Lattice constant a: calculated and measured

hcp Dy (P63/mmc). Calculations give 3.54 Å with PBEsol, 3.465 Å with LDA, 3.604 Å with r²SCAN, 3.561 Å with revTPSS and 3.619 Å with PBE. Measurements give 3.591 Å (hcp (α), 297 K).

Na2BaMgP2O8 (P-3). Calculations give 5.3 Å with r²SCAN, 5.306 Å with HSE06 and 5.352 Å with PBE. Measurements give 5.304 Å (diffraction).

ThIr2 (Fd-3m). Calculations give 7.674 Å with r²SCAN and 7.617 Å with PBEsol. In the lab it is 7.664 Å (C15).

LiAuSn (P63/mmc). Calculations give 4.743 Å with PBE and 4.686 Å with r²SCAN. Experiment gives 4.671 Å (X-ray diffraction).

BaMn2Bi2 (I4/mmm). Calculations give 4.51 Å with r²SCAN and 4.387 Å with PBEsol. Measurements give 4.49 Å (ThCr2Si2-type tetragonal, 300 K, powder XRD).

GdPd2In (Fm-3m). Calculations give 6.73 Å with PBEsol. In the lab it is 6.756 Å (diffraction).

kesterite Cu2ZnGeS4. Calculations give 5.352 Å with PBE0, 5.268 Å with PBEsol, 5.211 Å with LDA, 5.36 Å with PBE and 5.308 Å with r²SCAN. Experiment gives 5.342 Å (X-ray diffraction) and 5.343 Å (295 K, neutron powder Rietveld refinement).

PrRu2Ge2 (I4/mmm). Calculations give 4.228 Å with PBEsol. Measurements give 4.263 Å (CeAl2Ga2 type).

G-phase Nb6Co16Ge7. Calculations give 11.38 Å with PBE. In the lab it is 11.476 Å (G phase, Mg6Mn23 type) and 11.495 Å (Mg6Cu16Si7 type).

LaTiGe (P4/nmm). Calculations give 4.118 Å with PBEsol. Measurements give 4.157 Å (powder X-ray diffraction) and 4.17 Å (powder X-ray diffraction).

GdAuCu4 (F-43m). Calculations give 7.04 Å with PBEsol. In the lab it is 7.138 Å (AuBe5 type, 298 K, annealed at 500 C, value read from a graph, X-ray powder diffraction) and 7.143 Å (polycrystal, 295 K, powder X-ray diffraction).

CaSiF6 (R-3). Calculations give 5.219 Å with r²SCAN and 5.5 Å with HSE06. Experiment gives 5.35 Å (laboratory powder X-ray diffraction).